DFT results

crystal, symmetry, case, theory, remark, result, observed
GeSi4C4Sn, "Imm2, orthorhombic", +1% biaxial strain in the (001) plane, PBE, -, a-axis length 3.153 Å; b lattice parameter 18.22 Å; c 4.623 Å; D_calc 4.399 g/cm^3; average nearest-neighbor distance 2.000 Å; minimum first-shell coordination distance d_min of C 1.883 Å, -
K2MoCl6, Fm-3m, -, SevenNet-l3i5 (machine-learned potential), -, average volume per atom 28.2 Å^3/atom, volume = 26.55 Å³/atom (diffraction)
Cu4NBr, P-43m, -, PBE+U, -, conduction-band effective mass 0.37 m₀, -
AgLi3, "I4/mmm, tetragonal", -, PBEsol, -, average volume per atom 16.1 Å^3/atom, -
Ce2TeS, "P4/mmm, tetragonal", -, PBEsol, -, computed energy gap 0.00 eV, -
CdSnTe2, "P4/nmm, tetragonal", at 4 GPa, rev-vdW-DF2, -, D(EF) 0.271 states/eV per atom, -
TiHfSe4, "Cmmm, orthorhombic", at 6 GPa, LDA, doubtful: it includes the strain energy of another functional's geometry, H − H(R-3m) -35.78 meV per atom, -
B2CS, "R3m, rhombohedral", -1.2% biaxial strain in the (11-20) plane, PBEsol, -, computed lowest direct bandgap 2.697 eV, -